Compound & Symmetry & System & Method & Volume [Å³/atom] & experiment \\
\hline
K3LuBrCl5 & P1 & - & HISS & 33.1 & - \\
Rb3Na3As2 & R-3m & - & LDA & 34.0 & - \\
Tl2HgSiSe4 & I-42m & at a pressure of 0.5 GPa & PBEsol & 25.8 & - \\
CuSnBi & P63mc & at a pressure of 1 GPa & PBEsol & 23.5 & - \\
Ga2AlIn2Sb5 & R3m & - & PBEsol & 31.1 & - \\
In3GaP3As & Pm & - & LDA & 24.1 & - \\
NaAlO2 & P41212 & - & PBEsol & 12.6 & - \\
Zr2InN & P63/mmc & biaxial ε_∥ = +1.5%, (0001) plane & HSE06 & 17.6 & - \\
SrCu2Ge2 & I4/mmm & - & r2SCAN & 18.4 & - \\
Pd4Se & P-421c & biaxial ε_∥ = -3%, (001) plane & LDA & 14.8 & - \\
BN (boron nitride) & P-6m2 & at a pressure of 3 GPa & optB86b-vdW & 8.3 & BN (F-43m) at ambient pressure: volume = 5.91 Å³/atom (diffraction) \\
D022 VPd3 & I4/mmm & biaxial ε_∥ = -1%, (001) plane & PBEsol & 13.9 & unstrained VPd3 (I4/mmm): volume = 14.34 Å³/atom (diffraction) \\